Crystal; Space group; System; experimental value; Method; Remark; Result
CsCl-type CoGa; -; (110)-oriented surface, 10.2 Å film; -; PBEsol; doubtful: it includes the strain energy of another functional's geometry; surface energy 1.79 J/m²
E-phase NiSiTi; -; (100)-oriented surface, 12.3 Å film; -; PBE; -; work function 4.69 eV
GeSn; #186; -; -; LDA; -; density of states within about 0.4 eV of the Fermi level 0.084 states/eV per atom
Li2ZrMoO6; R3; Co substituting for Li (3-fold site), 1 in 8; -; AM05; -; "net spin moment of the cell 2 μB; largest spin moment on one atom 2.260 μB"
FeCl2; P42/mnm; (100) surface, 5.9 Å film; -; PBE; "not the ground state; doubtful"; density of states within about 0.2 eV of the Fermi level 0.848 states/eV per atom
Ga₄SSe₃; #156; Sb_Se (site 1 of 3), under +2% of biaxial strain in the (0001) plane, 1 in 12; -; LDA; doubtful; "net spin moment of the cell 0.197 μB; largest spin moment on one atom 0.073 μB"
rock-salt CdS; Fm-3m; (110) surface, 13.4 Å film; CdS (P63mc): work function = 4.7 eV; PBEsol; -; work function 5.08 eV
AlInN₂; #156; (112̄0)-oriented surface, 5.0 Å film; -; PBE0@PBE; -; ionization energy 6.35 eV
NiO; #225; -; volume = 9.08 Å³/atom (diffraction); LDA+U; "not the ground state; doubtful"; volume 8.7 Å³ per atom
GeO₈SnZr₂; #71; -; -; rigid-ion Morse (force field); -; elastic Debye temperature 661.1 K
CN₅Nb₂Ta₄; #6; -; -; PBE; -; mean distance from Nb to its 3 nearest neighbours 2.132 Å
C₂HfZr; #166; (101̄0)-oriented surface, 4.7 Å film; -; r2SCAN; -; work function 3.93 eV
AlAs₂Ga₂P; #119; As_Al⁰, 30-atom cell, from the pure elements; -; MACE-MPA-0 (machine-learned potential); -; formation energy 1.86 eV
S₂V; #164; -; -; LDA; -; "density of states within about 0.2 eV of the Fermi level 0.654 states/eV per atom; mean Fermi velocity 3.591 10⁵ m/s"
CoFe₁₄Pd; #221; -; -; LAK; -; magnetic moment 2.51 μB per atom
MgZnO2; P3m1; neutral O vacancy (site 5 of 6), 48-atom cell, from the pure elements; -; LDA; doubtful: it includes the strain energy of another functional's geometry; formation energy 4.58 eV